Task: estimate the PET-MAD-S 1.6 (machine-learned potential) result for Mg14AlBi (P-6m2).
Answer: ΔEf -0.01 eV/atom

Q: What does PBE give for Ba2Ca3Co2Sb6 (barium calcium cobalt antimonide) (Pbam)?
A: The ΔEf is -0.58 eV/atom.

Q: What does r2SCAN give for In3GaSb4 (R3m)?
A: The ΔEf is -0.22 eV/atom.

Q: What does LAK give for Pb3SnTi2O9 (lead tin titanium oxide) (P4mm) (remark: doubtful: it includes the strain energy of another functional's geometry)?
A: The ΔEf is -2.36 eV/atom.

Q: What does PBEsol give for AuGaTe2 (gold gallium telluride) (I4/mcm)?
A: The ΔEf is 0.03 eV/atom.

Q: What does PW91 give for Au2PbSnO4 (gold lead tin oxide) (P-3m1) (remark: doubtful: it includes the strain energy of another functional's geometry)?
A: The ΔEf is -0.67 eV/atom.

Task: estimate the MACE-MPA-0 (machine-learned potential) result for MgCu2O3 (magnesium copper oxide) (Cmc21).
Answer: ΔEf -1.25 eV/atom

Task: estimate the PBE+U result for SrMn2V2O8 (strontium manganese vanadium oxide) (R-3).
Answer: ΔEf -2.51 eV/atom

Task: estimate the PBE+D2 result for Br2MnSe2Ti (Pmm2) (remark: doubtful: it includes the strain energy of another functional's geometry).
Answer: ΔEf -0.98 eV/atom

Task: estimate the PBE result for Hf3TaC4 (P4/mmm).
Answer: ΔEf -0.94 eV/atom

Q: What does r2SCAN give for IMoSb (P-6m2) (remark: doubtful: it includes the strain energy of another functional's geometry)?
A: The ΔEf is 0.31 eV/atom.

Q: What does PBEsol give for AlBrLiP (P63mc)?
A: The ΔEf is -0.22 eV/atom.

Task: estimate the PET-OMat-S (machine-learned potential) result for BaNi2As2 (barium nickel arsenide) (C2/m).
Answer: ΔEf -0.64 eV/atom

Q: What does SevenNet-l3i5 (machine-learned potential) give for intermetallic FeCoGa2 (P4/mmm)?
A: The ΔEf is -0.22 eV/atom.

Q: What does MACE-MPA-0 (machine-learned potential) give for intermetallic Ru2NiCu3 (P-3m1)?
A: The ΔEf is 0.16 eV/atom.

Q: What does r2SCAN+rVV10 give for TaSbO5 (Pm) (remark: doubtful: it includes the strain energy of another functional's geometry)?
A: The ΔEf is -2.29 eV/atom.

Task: estimate the AM05 result for Cd3Ag2Cu7 (P-4m2) (remark: doubtful: it includes the strain energy of another functional's geometry).
Answer: ΔEf 0.07 eV/atom

Task: estimate the LDA result for ordered Ga0.5Al0.5N (R3m).
Answer: ΔEf -1.18 eV/atom

Q: What does PBEsol give for Zn3CSe (P3m1)?
A: The ΔEf is 0.30 eV/atom.

Task: estimate the PET-OMat-S (machine-learned potential) result for intermetallic FeCo6Ni5 (P3m1).
Answer: ΔEf -0.01 eV/atom

Q: What does PBE+D3(BJ) give for NaBiS2 (sodium bismuth sulfide) (R-3m)?
A: The ΔEf is -0.89 eV/atom.

Task: estimate the AM05 result for Hf8C5 (hafnium carbide) (R-3m) (remark: doubtful: it includes the strain energy of another functional's geometry).
Answer: ΔEf -0.83 eV/atom

Q: What does PET-OMat-S (machine-learned potential) give for LiTaN2 (lithium tantalum nitride) (R-3m)?
A: The ΔEf is -0.94 eV/atom.

Q: What does MACE-MPA-0 (machine-learned potential) give for Hf2ZrSiO8 (Cmmm)?
A: The ΔEf is -3.33 eV/atom.

Task: estimate the PBEsol result for Y3Sc3InN7 (yttrium scandium indium nitride) (R3m) (remark: doubtful: it includes the strain energy of another functional's geometry).
Answer: ΔEf -1.64 eV/atom

Q: What does PBE+U give for Li7Fe4VO12 (lithium iron vanadium oxide) (C2)?
A: The ΔEf is -2.11 eV/atom.

Task: estimate the PBEsol result for ZrMoO5 (zirconium molybdenum oxide) (I4mm).
Answer: ΔEf -2.45 eV/atom

Q: What does revTPSS give for ordered Zr0.5Hf0.5Si0.5Ge0.5 (Pmm2) (remark: doubtful: it includes the strain energy of another functional's geometry)?
A: The ΔEf is -0.63 eV/atom.

Task: estimate the PET-MAD-S 1.6 (machine-learned potential) result for AsAuGaP (Pm).
Answer: ΔEf -0.05 eV/atom

Q: What does MS2 give for vulcanite CuTe (Pmmn) (remark: doubtful: it includes the strain energy of another functional's geometry)?
A: The ΔEf is -0.08 eV/atom.
Experimentally, CuTe (Pmmn) has a formation enthalpy of -23.5 kJ/mol (give or take 0.016, at 298 K, from the electromotive force of cells).

Q: What does PBEsol give for intermetallic Mo2PtCo (P3m1)?
A: The ΔEf is 0.09 eV/atom.

Q: What does PBEsol give for BaZrTe3 (barium zirconium telluride) (Pnma)?
A: The ΔEf is -1.24 eV/atom.